Calculated properties

formula & space group & case & experiment & method & remark & result \\
\hline
Sn$_4$S$_6$SeTe & Cm & neutral vacant S site (Va$_\text{S}$) (site 4 of 4), 24 atoms per supercell & - & HSE06 & - & calculated largest energy gap near the Fermi level 0.639 eV; calculated gap between the highest occupied and lowest unoccupied levels 0.639 eV \\
Cs$_2$SeF$_2$Cl$_4$ & I4/mmm & Bi atom occupying a Se lattice site (Bi$_\text{Se}$), 1 of 4 replaced & - & HSE06 & - & calculated largest energy gap near the Fermi level 2.361 eV; calculated gap between the highest occupied and lowest unoccupied levels 0.971 eV; total spin magnetic moment of the cell 1 μB; largest single-site spin moment (m$_{max}$) 0.141 μB \\
Sn$_2$TeS$_6$ & P$\bar{3}$1m & P atom occupying a S lattice site (P$_\text{S}$), 1 of 18 replaced & - & HSE06+D3(BJ) & - & calculated largest energy gap near the Fermi level 1.128 eV; calculated gap between the highest occupied and lowest unoccupied levels 0.000 eV \\
ZrLaNO$_2$ & Pnma & - & band gap = 2.8 eV & HSE06 & - & calculated largest energy gap near the Fermi level 2.846 eV; calculated gap between the highest occupied and lowest unoccupied levels 2.846 eV \\
h-InYO$_3$ & - & La atom occupying an Y lattice site (La$_\text{Y}$) (site 2 of 2), 1 of 6 replaced & undoped InYO3 (P63cm): band gap = 3.8 eV (powder, diffuse reflectance edge) & HSE06 & - & calculated largest energy gap near the Fermi level 3.609 eV; calculated gap between the highest occupied and lowest unoccupied levels 3.609 eV \\
4H-SnS2 & P63mc & Hf substituting for Sn, 25% Hf & undoped SnS2 (4-layer polytype, P63mc): band gap = 2.22 eV (optical absorption) & HISS & - & calculated largest energy gap near the Fermi level 2.381 eV; calculated gap between the highest occupied and lowest unoccupied levels 2.381 eV \\
Bi$_2$Ag$_2$O$_2$SSe & P4mm & Pb atom occupying a Bi lattice site (Pb$_\text{Bi}$) (site 2 of 2), 1 of 8 replaced & - & r2SCAN+D3(BJ) & - & calculated largest energy gap near the Fermi level 0.791 eV; calculated gap between the highest occupied and lowest unoccupied levels 0.000 eV \\
wurtzstannite CdCu$_2$GeS$_4$ & - & Hg atom occupying a Cd lattice site (Hg$_\text{Cd}$), 25% Hg substitution & undoped CdCu2GeS4 (orthorhombic, Pmn21): band gap = 2.05 eV & PBEsol & - & calculated largest energy gap near the Fermi level 0.325 eV; calculated gap between the highest occupied and lowest unoccupied levels 0.325 eV \\
RhInF$_6$ & R$\bar{3}$ & Ir atom occupying a Rh lattice site (Ir$_\text{Rh}$), 1 of 4 replaced & - & r2SCAN & - & calculated largest energy gap near the Fermi level 1.493 eV; calculated gap between the highest occupied and lowest unoccupied levels 1.493 eV \\
Zn$_7$AlS$_5$Te$_3$ & P1 & pair in the middle configuration & - & HSE06 & - & calculated largest energy gap near the Fermi level 1.329 eV; calculated gap between the highest occupied and lowest unoccupied levels 0.000 eV \\
TiLi$_2$TeO$_6$ & R3 & - & TiLi2TeO6 (Pnn2): band gap = 3.67 eV & M06-SX & - & calculated largest energy gap near the Fermi level 4.692 eV; calculated gap between the highest occupied and lowest unoccupied levels 4.692 eV \\
Sr2FeAs2O6 & C2/m & neutral O interstitial, 33-atom cell & - & HSE06 & doubtful & calculated largest energy gap near the Fermi level 2.842 eV \\
delafossite LaCuO2 & R-3m & Te substituting for Cu, 25% Te & - & HSE06 & - & calculated largest energy gap near the Fermi level 2.842 eV; calculated gap between the highest occupied and lowest unoccupied levels 0.000 eV; total spin magnetic moment of the cell 1 μB; largest single-site spin moment (m$_{max}$) 0.421 μB \\
B3 BeTe & - & S atom occupying a Te lattice site (S$_\text{Te}$), 1 of 27 replaced & undoped BeTe (F-43m): band gap = 2.8 eV (indirect) & PBEsol & - & calculated largest energy gap near the Fermi level 1.811 eV; calculated gap between the highest occupied and lowest unoccupied levels 1.811 eV \\
ordered Hf$_{0.6}$Zr$_{0.4}$Se$_2$ & - & vanadium atom occupying a Zr lattice site in a sheet, 1 of 4 replaced & - & r2SCAN+D3(BJ)-ATM & doubtful: the moment doesn't fit the electron count, so bands are partly filled on this k-mesh & calculated largest energy gap near the Fermi level 0.356 eV; calculated gap between the highest occupied and lowest unoccupied levels 0.000 eV \\
delafossite InAgO$_2$ & - & - & band gap = 1.92 eV (α, delafossite) & PBEsol & - & calculated largest energy gap near the Fermi level 0.261 eV; calculated gap between the highest occupied and lowest unoccupied levels 0.261 eV \\